Simulation summary

Experimentally, Fe2WO6 (Pbcn) has a volume of 10.59 Å³/atom (diffraction). Fe2WO6 in P42/mnm was studied in r²SCAN, where its volume per atom equals 11 Å^3/atom.

Within r²SCAN, Ta$_2$LaO$_6$ in Pmma, orthorhombic is found to have a volume per atom of 14 Å^3/atom.

Within HSE, LuTlF$_4$ in P3$_1$21, trigonal is found to have a volume per atom of 17 Å^3/atom.

Co$_6$Fe$_{11}$Th$_2$ in R-3m, rhombohedral was studied in r²SCAN, where its volume per atom equals 14 Å^3/atom.